Calculated properties

crystal; symmetry; system; measured; functional; remark; result
Nb2Ru3Co3; P-4m2; -; -; PET-OMat-S (machine-learned potential); -; bulk modulus B_0 228 GPa
Rb4SnO4; P-1; +3% uniaxial strain parallel to [100]; unstrained Rb4SnO4 (P-1): volume = 22.45 Å³/atom (293 K, diffraction); MACE-MPA-0 (machine-learned potential); -; cell volume per atom 24.1 Å³/atom
BiIn2SbTe6; -; ultrathin sheet, uniaxial Δa/a_0 = +2%, with a the shortest lattice vector; -; DFT (PBE); doubtful: the gap is so narrow that the bands may be crossed or inverted; calculated minimum vertical band gap 0.164 eV
Cu2HgSiTe4; Ama2; -; -; PET-OMat-S+D3(BJ) (machine-learned potential); -; bulk modulus B_0 54 GPa